formula  symmetry  functional  remark  formation enthalpy [eV/atom]  observed
KAsSe3  Immm  MACE-MPA-0 (machine-learned potential)  doubtful: it relaxed to a cell whose proportions differ from the given one's by over 8%  -0.43  -
scandium gallium vanadium oxide (ScGaV2O8)  P-1  DFT (PBEsol)  -  -2.54  -
strontium lead magnesium hydride (SrPbMgH6)  P3m1  DFT-LDA  -  -0.22  -
Mn2FePtNi2 intermetallic  P3m1  SOGGA  -  0.03  -
Cu2NiSn intermetallic  P4/mmm  AM05  -  -0.08  Cu2NiSn (alloy, Fm-3m): formation enthalpy -56.39 kJ/mol (298 K, tin solution drop calorimetry)
Rh4Zn3Bi intermetallic  I4/mmm  DFT (PBEsol)  -  -0.29  -
lead tin titanium oxide (Pb2SnTi3O9)  P4/mmm  MACE-MPA-0 (machine-learned potential)  -  -2.41  -
indium gallium arsenide (InGa6As7)  R3m  r2SCAN-L  doubtful: it includes the strain energy of another functional's geometry  -0.39  -
Nb2CO2  R-3m  RPA@r2SCAN  -  -1.72  -
ZrPt2 intermetallic  Immm  HSE06 hybrid DFT  -  -1.18  -
Rh4Ga3Ge  R3  HSE06 hybrid DFT  doubtful: it includes the strain energy of another functional's geometry  -0.81  -
lanthanum copper arsenide (LaCu6As2)  P4/mmm  optB88-vdW  doubtful: it includes the strain energy of another functional's geometry  -0.29  -
Mg2Cd5Se2Te5  R3m  PET-OMat-S (machine-learned potential)  -  -0.64  -
MgZn7S8  I-42m  PET-OMat-S+D3(BJ) (machine-learned potential)  -  -0.95  -
CdZrCu4 intermetallic  F-43m  PET-OMAD-S (machine-learned potential)  -  -0.18  -
chromium nitride (Cr2N)  Pbcn  DFT (PBEsol)  -  -0.53  Cr2N (P-31m): formation enthalpy -105.34 kJ/mol (298 K)
calcium indium oxide (CaIn2O4)  Fd-3m  BEEF-vdW  -  -2.06  -
Al8As7Sb  I-42m  DFT (PBEsol)  -  -0.38  -
cubic antiperovskite Na3SeH  -  PET-MAD-S 1.6 (machine-learned potential)  -  -0.84  -
Ag3Sn5  Cm  r2SCAN meta-GGA  -  0.17  -
Rh2NiCuAl6 intermetallic  Amm2  r2SCAN meta-GGA  -  -0.64  -
titanium cobalt nickel silicide (TiCo2NiSi5)  P3m1  MS-PBEl  doubtful: it includes the strain energy of another functional's geometry  -0.43  -
IrPt intermetallic  Pm-3m  r2SCAN meta-GGA  -  0.42  -
NaNdSe2  R-3m  r2SCAN meta-GGA  doubtful: the cells may be in different spin or electronic states, so their differences needn't come from the stated change  -2.00  -